First-principles data

Crystal & Space group & Case & Method & Calculated smallest direct gap [eV] & measured \\
\hline
titanium(IV) oxide & P4_2/nmc & - & GW (G₀W₀@PBE) & 3.919 & TiO2 (anatase, I41/amd): smallest direct gap 3.98 eV (experiment quoted from earlier work) \\
MoWS2Se2 & - & freestanding sheet, +0.8% uniaxial strain along the shortest lattice vector & DFT-HSE06 & 1.974 & - \\
ZrS2 & P-3m1 & - & DFT-HSE06 & 2.268 & - \\
Mg2AsCl & R3m & -1.5% biaxial strain in the (0001) plane & DFT-HSE06 & 0.608 & - \\